Neutral antisite In on the Al sublattice (site 2 of 3) in InAl3O6 (Cm, No. 8) (30-atom simulation cell) was studied in PBEsol, where its mean outward shift of the defect site's first shell of neighbours equals 0.198 Å and its largest shift of a host atom equals 0.327 Å. a WMoSi4(110) slab (Cmme, No. 67) (7.9 Å thick layer) was studied in PBE, where its work function equals 4.8 eV. Within EAM (force field), CoNi2Cu2 (I4/mmm, No. 139) is found to have a volume of 11 Å³ per atom. Within WC, a Cu(001) slab (Fm-3m, No. 225) (14.3 Å thick layer) (remark: doubtful: it includes the strain energy of another functional's geometry) is found to have a surface energy of 1.8 J/m². In experiments on Cu (Fm-3m), the mean surface energy is 1.72 J/m² (at melting point). Within PBE, HfZrN2 (P4/mmm, No. 123) is found to have an elastic constant C13 of 112.9 GPa, an elastic constant C33 of 562.0 GPa, an elastic constant C44 of 117.4 GPa, a Poisson's ratio (Hill average) of 0.253, a longitudinal speed of sound in a polycrystal of 6.687 km/s and a transverse speed of sound in a polycrystal of 3.843 km/s. Within PW91, a film with its surfaces parallel to the (11-20) planes of MgTe (thickness ~9 Å, S replacing the outermost Te atoms) is found to have an electron affinity of 3.2 eV. Within PBE, a SnGe(100) slab (C2/m, No. 12) (10.7 Å thick layer) is found to have a theoretical band gap of 0.0 eV. Within LDA, a t-ZrO2(100) slab (9.0 Å thick layer) is found to have a theoretical smallest direct gap of 3.047 eV. As measured, ZrO2 (tetragonal, P42/nmc) has a smallest direct gap of 5.87 eV (film, nanostructure, 5 nm layers in Al2O3 nanolaminate, Al2O3 absorption subtracted, optical transmission and reflection). an In2AlSb2As(100) slab (Imm2, No. 44) (4.4 Å thick layer) was studied in PBE, where its ionization energy equals 4.9 eV. A neutral Ni vacancy in Ni2Si (Fm-3m, No. 225) (24-atom simulation cell) was studied in PBE, where its mean outward shift of the defect site's first shell of neighbours equals -0.080 Å and its largest shift of a host atom equals 0.080 Å. Within LDA, β-MoSi2 (P6222, No. 180) (remark: doubtful: it includes the strain energy of another functional's geometry) is found to have a formation energy of -0.5 eV per atom. As measured, MoSi2 (tetragonal, I4/mmm) has a formation enthalpy of -131.9 kJ/mol. an InAs(001) slab (Pa-3, No. 205) (11.1 Å thick layer) was studied in HSE06, where its theoretical band gap equals 0.9 eV. When bulk InAs (zinc blende, F-43m) is measured, the band gap is 0.42 eV. Within PBE+D3, a rocksalt BaSe(110) slab (Fm-3m, No. 225) (4.7 Å thick layer) is found to have an ionization energy of 4.3 eV. As measured, BaSe (cubic, Fm-3m) has an ionisation energy of 4.7 eV (298 K, photoelectric threshold). Within PBE, an IrCuAl3(11-20) slab (P3m1, No. 156) (4.2 Å thick layer) is found to have a surface energy of 1.5 J/m². a ScMo2Ga4(101) slab (I4/mmm, No. 139) (12.3 Å thick layer) was studied in PBE, where its work function equals 4.7 eV. A sheet of Sb2STe2 (R3m) (2 layers) was studied in PBE+D3(BJ) (remark: doubtful), where its ionization energy equals 4.2 eV.